| compound | symmetry | case | functional | remark | result | experiment |
|---|---|---|---|---|---|---|
| TaMoAu2 | No. 65 | - | PET-OMAD-S (machine-learned potential) | - | GH 82.85 GPa; VRH-averaged elastic modulus E 220.7 GPa; polycrystalline Poisson's ratio ν (Hill average) 0.332; polycrystalline longitudinal sound velocity 4.388 km s⁻¹; transverse wave speed cT in a polycrystalline solid 2.201 km s⁻¹; Debye temperature from elastic wave velocities 290.0 K | - |
| RuIrO4 | No. 65 | - | HSE12s | - | calculated band gap Eg 0.00 eV | - |
| MgCd2SSe2 | No. 36 | - | DFT (PBEsol) | - | Debye temperature from elastic wave velocities 206.8 K | - |
| lithium fluoride | No. 139 | - | vdW-DF3-opt2 | without LO-TO splitting | highest Γ-point phonon frequency 459 cm-1 | LiF (Fm-3m): highest zone-centre phonon 305.2 cm⁻¹ |
| CaRuPtSi2 | I-4m2 | - | HSE06 hybrid DFT | - | density of states within about 0.2 eV of the Fermi energy 0.231 states/eV per atom | - |
| Y2NiP | No. 38 | - | DFT (PBEsol) | - | cell volume per atom 19.6 Å^3/atom | - |
| MnZn12 | Im-3 | - | r2SCAN meta-GGA | doubtful | compression modulus 80 GPa | - |
| ZrHfMo | No. 156 | - | DFT (PBEsol) | - | enthalpy of formation 0.02 eV/atom | - |
| Ba2BiTaO6 | No. 148 | (10-10) biaxial strain, ε = +2% | DFT (PBEsol) | - | energy difference ΔE with respect to the unstrained lattice 3.375 meV/atom; average in-plane normal stress (+ tensile, − compressive) 2.884 GPa | - |
| Cd4SSe2Te | No. 121 | - | HSE06 hybrid DFT | - | enthalpy of formation -0.72 eV/atom | - |
| In3AlSb2As2 | No. 160 | (0001) biaxial strain, ε = +1.2% | r2SCAN meta-GGA | - | density of states within about 0.2 eV of the Fermi energy 0.028 states/eV per atom; energy difference ΔE with respect to the unstrained lattice 2.844 meV/atom; average in-plane normal stress (+ tensile, − compressive) 1.231 GPa | - |
| Rb2V2Br5Cl | Amm2 | - | WC | not the ground state; doubtful: it includes the strain energy of another functional's geometry | mixing enthalpy with respect to P63/mmc RbVBr3 and P63/mmc RbVCl3 4.510 meV/atom | - |